LaScNiCu (Amm2) by GGA-PBEsol → density of states within about 0.2 eV of the Fermi level 0.834 states/eV per atom, shear modulus (Hill average) 23.75 GPa, Young's modulus (Hill average) 63.56 GPa, Drude plasma energy (mean over directions) 3.460 eV, resistivity times mean free path, ρλ (mean over directions) 14.40 10⁻¹⁶ Ω m², Poisson's ratio (Hill average) 0.338
Zr2Si (P-62m) by GGA-PBEsol → density of states within about 0.2 eV of the Fermi level 0.788 states/eV per atom
NbNiCuAl (P-6m2) by r²SCAN+SOC → density of states within about 0.2 eV of the Fermi level 0.443 states/eV per atom
Ag2ZnIn (R3m) by WC → density of states within about 0.2 eV of the Fermi level 0.315 states/eV per atom, mean Fermi velocity 11.06 10⁵ m/s
Mg4RhAu (P4/mmm) by r²SCAN → density of states within about 0.2 eV of the Fermi level 0.256 states/eV per atom, Drude plasma energy (mean over directions) 5.554 eV, Drude plasma energy (in the basal plane) 5.666 eV, Drude plasma energy (along c) 5.322 eV, resistivity times mean free path, ρλ (mean over directions) 15.62 10⁻¹⁶ Ω m², resistivity times mean free path, ρλ (in the basal plane) 14.95 10⁻¹⁶ Ω m²
TaTiMn4 (F-43m) by AM05 → density of states within about 0.2 eV of the Fermi level 1.450 states/eV per atom, spin polarisation near the Fermi level -1.74 %, largest spin moment on one atom 0.502 μB
Pd4GeSi (P4mm), on the lattice of Ni4GeSi by HSE → density of states within about 0.2 eV of the Fermi level 0.086 states/eV per atom
IrPd2Al4 (Cmmm) by rev-vdW-DF2 → density of states within about 0.2 eV of the Fermi level 0.294 states/eV per atom
ordered HfS1.5Te0.5 (P3m1) by rVV10 → density of states within about 0.2 eV of the Fermi level 0.238 states/eV per atom, shear modulus (Hill average) 18.69 GPa, Young's modulus (Hill average) 47.66 GPa, elastic constant C11 109.4 GPa, elastic constant C12 24.00 GPa, elastic constant C13 12.99 GPa
Sn7C (Pmm2), +1.5% [001] uniaxial strain by MS2 → density of states within about 0.2 eV of the Fermi level 0.191 states/eV per atom
Sc2Si (P4/nmm) by HSE → density of states within about 0.2 eV of the Fermi level 0.366 states/eV per atom
PtCoSi (F-43m), at the lattice parameters of PtPdSi by HSEsol → density of states within about 0.2 eV of the Fermi level 0.414 states/eV per atom, spin polarisation near the Fermi level -23.03 %, largest spin moment on one atom 1.687 μB
VB3 (C2/m) by LDA → density of states within about 0.2 eV of the Fermi level 0.179 states/eV per atom
Co2FeAl (P4/mmm) by r²SCAN+rVV10 → density of states within about 0.2 eV of the Fermi level 0.234 states/eV per atom, mean Fermi velocity 5.683 10⁵ m/s, spin polarisation near the Fermi level 57.59 %, largest spin moment on one atom 2.933 μB; vs experiment: CoFe0.5Al0.5 (Pm-3m): ordered moment = 2.68 μB (film, 10 nm, for Fe, 300 K, XMCD sum rules)
TaW3 (Immm) by r²SCAN+SOC → density of states within about 0.2 eV of the Fermi level 0.333 states/eV per atom, mean Fermi velocity 7.545 10⁵ m/s
MoAu2Cu (P4mm) by PBEsol+SOC → density of states within about 0.2 eV of the Fermi level 0.572 states/eV per atom
La4RuCu (Cmmm) by HSE → density of states within about 0.2 eV of the Fermi level 1.117 states/eV per atom
NiAg8 (I4/mmm) by SOGGA → density of states within about 0.2 eV of the Fermi level 0.333 states/eV per atom
Ni2CuAl3 (Cmmm) by HSE → density of states within about 0.2 eV of the Fermi level 0.209 states/eV per atom
CrNi4 (I4/m) by r²SCAN+rVV10 → density of states within about 0.2 eV of the Fermi level 1.176 states/eV per atom
MgScCuZn (F-43m) by GGA-PBEsol → density of states within about 0.2 eV of the Fermi level 0.534 states/eV per atom, mean Fermi velocity 5.327 10⁵ m/s, shear modulus (Hill average) 45.38 GPa, Young's modulus (Hill average) 114.8 GPa, elastic constant C11 114.2 GPa, elastic constant C12 65.00 GPa
LaRu2SiAs (I4mm), at a pressure of 2 GPa by rev-vdW-DF2 → density of states within about 0.2 eV of the Fermi level 0.430 states/eV per atom
Si5C3 (Amm2), at a pressure of 8 GPa by GFN1-xTB (tight binding) → density of states within about 0.2 eV of the Fermi level 0.221 states/eV per atom
IrCu3 (Pmmm), at the lattice parameters of IrRh3 by r²SCAN → density of states within about 0.2 eV of the Fermi level 0.859 states/eV per atom, mean Fermi velocity 3.670 10⁵ m/s, Drude plasma energy (mean over directions) 5.549 eV, resistivity times mean free path, ρλ (mean over directions) 7.729 10⁻¹⁶ Ω m²
Cd3Sn (Pm-3m) by HISS (remark: doubtful) → density of states within about 0.2 eV of the Fermi level 0.405 states/eV per atom, mean Fermi velocity 11.68 10⁵ m/s
Zr2IrCo3 (R-3m) by GGA-PBEsol → density of states within about 0.2 eV of the Fermi level 1.169 states/eV per atom, shear modulus (Hill average) 107.8 GPa, Young's modulus (Hill average) 278.8 GPa, elastic constant C11 371.1 GPa, elastic constant C12 152.2 GPa, elastic constant C13 149.5 GPa
Nb2Mo3 (R-3m), at a pressure of 4 GPa by TM → density of states within about 0.2 eV of the Fermi level 0.566 states/eV per atom
TaMoPt6 (P-6m2) by MS1 → density of states within about 0.2 eV of the Fermi level 0.527 states/eV per atom
La4Mg3Ga (R-3m) by r²SCAN+SOC → density of states within about 0.2 eV of the Fermi level 1.051 states/eV per atom
MgHfAu4Zn2 (P4/mmm) by LDA → density of states within about 0.2 eV of the Fermi level 0.366 states/eV per atom
ZrPtGa (P63/mmc), +1.5% uniaxial strain along [11-20], other dimensions held by GGA-PBEsol → density of states within about 0.2 eV of the Fermi level 0.538 states/eV per atom, energy relative to the unstrained cell 3.678 meV/atom, uniaxial stress, positive in tension 4.436 GPa
SrAl4 (I4/mmm), on the lattice of SrMg4 by AM05 → density of states within about 0.2 eV of the Fermi level 0.581 states/eV per atom